* MgZnMo₂As₄ [P3̄m1]: MACE-MPA-0 (machine-learned potential) (remark: doubtful: it relaxed to a cell whose proportions differ from the given one's by over 8%) ΔH_f -0.21 eV atom⁻¹
* La₂Ni₄AuSi₃ [P4̄m2]: hybrid DFT (HSE06) (remark: doubtful: it includes the strain energy of another functional's geometry) ΔH_f -0.66 eV atom⁻¹
* CoCuIn [I4mm], pressure: 4 GPa: DFT (r2SCAN) volume strain ε_V -2.520 %
* Pb₂SnSSe₂ [P3̄m1]: DFT (LDA) (remark: doubtful: it includes the strain energy of another functional's geometry) ΔH_f -0.50 eV atom⁻¹
* ZrW₃ [Immm]: EAM (force field) lowest optical phonon frequency at Γ (imaginary shown as negative) 111.2 cm⁻¹
* C₁₀H₈Cl₂F₂N₂Pt [P1̄], pressure: 0.5 GPa: DFT (LDA) effective mass of electrons 2.06 m_e
* HfSeS₄ [P2/m]: PET-OMAD-S+D3(BJ) (machine-learned potential) volume per atom 20.0 Å3/atom
* In₄AlP₄Sb [Imm2], biaxial ε_∥ = +3%, (001) plane: DFT (r2SCAN) unit-cell edge length a 4.328 angstrom, length of lattice vector b 4.329 angstrom, c lattice constant 28.69 angstrom, ρ_calc 4.523 g/cm^3, mean NN distance 2.568 angstrom, minimum distance from Al to its nearest neighbors 2.454 angstrom
* Hf₄BP₃ [Pm3̄m], pressure: 3 GPa: PET-OMAD-S (machine-learned potential) volume per atom 16.1 Å3/atom
* C24H28N2O4 [C2/c]: r2SCAN+D3(BJ) unit-cell edge length a 25.23 angstrom, length of lattice vector b 5.551 angstrom, c lattice constant 18.13 angstrom, ρ_calc 1.303 g/cm^3, mean NN distance 1.146 angstrom, conventional unit cell angle β 124.9 deg; vs lab value: a = 25.558, b = 5.754, c = 18.256 Å (single crystal, 173 K, single-crystal X-ray diffraction, on the paper's own axes)
* K₂TaAlO₆ [Fm3̄m], -4.5% uniaxial deformation along [001]: DFT (r2SCAN) volume per atom 11.6 Å3/atom
* HfTa2WC3 [R3m]: MS0 (remark: doubtful: it includes the strain energy of another functional's geometry) ΔH_f -0.42 eV atom⁻¹
* Y3In3Se2S4 [P1]: evGW0@r2SCAN calculated E_g (direct) 1.586 eV
* InSnO₃ [P3̄1m]: DFT-PBEsol Debye temperature derived from elastic moduli 296.8 K
* NbMoN₂ [P6̄m2]: DFT-PBEsol lowest optical phonon frequency at Γ (imaginary shown as negative) 185.6 cm⁻¹
* Sr3RuFe2O9 [P-3m1], -1% biaxial strain in the (11-20) plane: DFT-PBEsol electronic DOS in a window of about ±0.4 eV centered on the Fermi energy 0.400 states/eV per atom, spin polarisation of the electronic states near the Fermi level 25.41 %, highest spin magnetic moment among all atomic sites 2.740 μ_B, elastic strain energy 2.478 meV per atom, half-trace of the in-plane stress tensor (compression negative) -3.331 GPa
* Hg₅Mg₂Te₇ [R3̄m]: MGGAC (remark: doubtful) electronic DOS in a window of about ±0.4 eV centered on the Fermi energy 0.394 states/eV per atom
* Mg3RuPd2InGa2 [Amm2]: PET-MAD-S 1.6 (machine-learned potential) ΔH_f -0.47 eV atom⁻¹
* A15 Nb3Si [Pm-3n]: MN15-L electronic DOS in a window of about ±0.2 eV centered on the Fermi energy 1.266 states/eV per atom
* Ga₄Al₃P₄As₃ [Imm2]: r2SCAN+SOC directional harmonic mean hole mass ⟨1/m_h*⟩⁻¹ 0.282 m_e
* MnGa₂Al₆ [P6̄2m], +1% uniaxial deformation along [0001]: DFT-PBEsol volume per atom 15.7 Å3/atom
* Al₃P₂As [P3m1], pressure: 1 GPa: GW (G₀W₀@LDA) calculated E_g (direct) 2.945 eV
* C₃H₆N₈O₆ [P1̄], pressure: 2 GPa: r2SCAN+D3(BJ) (remark: without LO-TO splitting) maximum zone-center phonon frequency (no LO-TO splitting) 3588 cm⁻¹
* Ba₆Ni₅O₁₅ [R32], biaxial ε_∥ = -1%, (101̄0) plane: hybrid DFT (HSE06) calculated E_g 2.39 eV
* HfH4 [C2/c], at 2 GPa: DFT (LDA) (remark: doubtful) volume per atom 6.0 Å3/atom
* Be₂HgSe₃ [Cc]: hybrid DFT (HSE06) ρ_calc 6.174 g/cm^3, mean NN distance 2.291 angstrom, unit-cell edge length a 6.677 angstrom, length of lattice vector b 11.67 angstrom, c lattice constant 6.619 angstrom, conventional unit cell angle β 108.2 deg
* TaVSi₆C₈ [Pm]: LAK total magnetic moment per atom 0.09 μB per atom
* La₃O₈ [P6̄2m]: PBEsol+SOC electronic DOS in a window of about ±0.4 eV centered on the Fermi energy 1.371 states/eV per atom
* Zr₂Ga₃ [Cmcm]: PET-MAD-S 1.6 (machine-learned potential) Voigt–Reuss–Hill shear modulus 64.37 GPa, Young's modulus (Voigt–Reuss–Hill average) 162.9 GPa, Poisson's ratio ν_H in the Hill approximation 0.265, v_L (polycrystal) 5.329 km s⁻¹, transverse elastic wave velocity in the polycrystal 3.012 km s⁻¹, Debye temperature derived from elastic moduli 378.2 K
* Na₂H₁₁PO₈ [Pmn2₁], +1.5% uniaxial deformation along [100]: rVV10 calculated E_g 4.96 eV
* Mg₂BeCd₃S₆ [P3m1]: DFT (r2SCAN) ΔH_f -1.07 eV atom⁻¹
* KCN5O2 [Cc], -1.5% biaxial strain in the (001) plane: DFT (r2SCAN) calculated E_g (direct) 3.124 eV